Computed values

SbFeO$_3$ (R3c), +1% (0001) biaxial strain | revTPSS | net magnetization: 0.00 μB/atom
fluorite-type CoSi$_2$ | LDA | D(E) averaged from about 0.2 eV below to about 0.2 eV above E$_F$: 0.333 states/eV per atom | average Fermi velocity: 7.652 10⁵ m/s
Ta$_5$Ge$_3$ (I4/mcm), +3.6% (001) biaxial strain | PBEsol | D(E) averaged from about 0.4 eV below to about 0.4 eV above E$_F$: 0.412 states/eV per atom | elastic strain energy: 46.77 meV atom⁻¹ | mean in-plane stress σ$_∥$ (positive = tensile): 12.13 GPa
zinc-blende InP (F-43m) | PET-OMAD-S+D3(BJ) (machine-learned potential) | mean atomic volume: 24.7 Å³ per atom; vs experiment: volume 25.41 Å³/atom (diffraction)
TiNbCo$_3$Al$_3$ (P$\bar{4}$m2) | PBEsol | formation enthalpy: -0.28 eV atom⁻¹
Ti$_3$Co$_3$GeSi$_2$ (P$\bar{6}$2m) | PBEsol | lattice parameter a: 5.975 Å | c-axis length: 3.736 Å | mass density: 6.458 g/cm³ | average distance from each atom to its closest neighbor: 2.394 Å | d$_{min}$(Co–first shell): 2.292 Å | longest center-to-vertex distance in the Co coordination polyhedron: 2.954 Å
MgCu$_2$SiO$_4$ (P$\bar{3}$m1) | SevenNet-0 (machine-learned potential) | mean atomic volume: 10.9 Å³ per atom
Ba3Pb3Nb4S16 (C2/m) | PBEsol | calculated lowest direct bandgap: 1.523 eV
marcasite-type RuAs2 (Pnnm) | B3LYP | calculated lowest direct bandgap: 1.801 eV
α-Li$_2$O | PET-OMAD-S+D3(BJ) (machine-learned potential) | mean atomic volume: 7.6 Å³ per atom; vs experiment: volume 8.23 Å³/atom (diffraction)
In$_2$AsSb (P$\bar{4}$m2), under an applied pressure of 1.5 GPa | SevenNet-l3i5 (machine-learned potential) (remark: without LO-TO splitting) | top zone-centre optical mode: 192 cm-1
RuPt$_2$NiSi$_4$ (Pm) | PBE | mean atomic volume: 14.3 Å³ per atom
TiGeSiO$_6$ (P2), -3% [010] uniaxial strain | r2SCAN | longest center-to-vertex distance in the Si coordination polyhedron: 1.618 Å | mean lateral strain ε$_{lat}$: 1.303 %
ScNbN$_2$O (Cmmm), +2% [010] uniaxial strain | PBE (remark: without LO-TO splitting) | top zone-centre optical mode: 816 cm-1
Hf$_2$ZrS$_6$, two-dimensional crystal | SCAN (remark: doubtful) | electron effective mass m*: 0.46 m_e
ScLuO$_3$ (P3m1) | PBE | mean atomic volume: 12.0 Å³ per atom
orthorhombic perovskite KNbO$_3$, Amm2 symmetry before relaxation | MACE-MPA-0 (machine-learned potential) | mean atomic volume: 13.7 Å³ per atom; vs experiment: volume 12.94 Å³/atom (diffraction)
GaSb2P3 (I-4m2), on the lattice of GaAl2P3 | PBE | D(E) averaged from about 0.2 eV below to about 0.2 eV above E$_F$: 0.588 states/eV per atom
hexagonal-diamond Ge (P63/mmc) | PBEsol (remark: without LO-TO splitting) | top zone-centre optical mode: 290 cm-1; vs experiment: highest zone-centre phonon 299 cm⁻¹ (4-layer polytype, powder, Raman)
Cs2Pt3S2Se2 (Fmm2) | PET-OMAD-S+D3(BJ) (machine-learned potential) (remark: without LO-TO splitting) | top zone-centre optical mode: 350 cm-1
CsCl-type TiFe | PBE (remark: without LO-TO splitting) | top zone-centre optical mode: 244 cm-1
In$_2$GaAlO$_6$ (P$\bar{6}$m2), -0.8% [0001] uniaxial strain | PBE | elastic strain energy: 0.510 meV atom⁻¹ | σ (uniaxial, tension positive): -1.594 GPa
InScTe$_3$, two-dimensional crystal | HSEsol | calculated electronic band gap: 0.62 eV
Co3NiSi4 (R3) | PBEsol | mass density: 6.769 g/cm³ | average distance from each atom to its closest neighbor: 2.306 Å | lattice parameter a: 6.216 Å | c-axis length: 7.650 Å | average distance from the Ni site to its 13 nearest neighbors: 2.520 Å